With PBE, we obtain for wurtzite SnC a theoretical density of 6.603 g/cm³, a ⟨d_NN⟩ of 2.199 Å, a lattice parameter a of 3.593 Å, a c lattice constant of 5.880 Å and an average Sn-site bond length (4 nearest neighbors) of 2.202 Å.

Calculations on LaBeSbO (P4/nmm) with PBE yield a theoretical density of 5.929 g/cm³, a ⟨d_NN⟩ of 2.465 Å, a lattice parameter a of 4.119 Å, a c lattice constant of 9.434 Å and an average Be-site bond length (8 nearest neighbors) of 2.727 Å.

With PBEsol, we obtain for Ga3Al2Sb5 (Imm2) a theoretical density of 5.010 g/cm³, a ⟨d_NN⟩ of 2.652 Å, a lattice parameter a of 4.346 Å, a unit-cell edge length b of 21.70 Å, a c lattice constant of 6.128 Å and an average Sb-site bond length (4 nearest neighbors) of 2.658 Å.

With PBEsol, we obtain for cubic LiScCo4Se8 (F-43m, No. 216) a theoretical density of 5.782 g/cm³, a ⟨d_NN⟩ of 2.389 Å, a lattice parameter a of 10.18 Å and an average Sc-site bond length (4 nearest neighbors) of 2.515 Å.

Calculations on rhombohedral GeGa2Te4 (R3m, No. 160) with rVV10 yield a theoretical density of 6.009 g/cm³, a ⟨d_NN⟩ of 2.841 Å, a lattice parameter a of 4.146 Å, a c lattice constant of 40.23 Å and an average Ga-site bond length (6 nearest neighbors) of 2.927 Å.

With PBEsol, we obtain for orthorhombic GaAl2BSb4 (Pmm2, No. 25) a theoretical density of 4.950 g/cm³, a ⟨d_NN⟩ of 2.541 Å, a lattice parameter a of 4.157 Å, a unit-cell edge length b of 4.172 Å, a c lattice constant of 12.02 Å and an average Sb-site bond length (first coordination sphere) of 2.566 Å.

With r2SCAN+D3(BJ), we obtain for tetragonal HCl (I4mm, No. 107) a theoretical density of 1.583 g/cm³, a ⟨d_NN⟩ of 1.283 Å, a d_min(Cl–first shell) of 1.283 Å and a longest Cl–neighbour distance in the first coordination sphere of 1.283 Å. Experiment gives HCl (cubic, Fm-3m) a density of 1.48 g/cm³ (98.36 K).

With r2SCAN, we obtain for antifluorite Li2Te (Fm-3m) a theoretical density of 3.422 g/cm³, a ⟨d_NN⟩ of 2.814 Å, a lattice parameter a of 6.500 Å and an average Li-site bond length (4 nearest neighbors) of 2.814 Å. In experiments on it, the density is 3.39 g/cm³ (fluorite, X-ray) and a = 6.517 Å.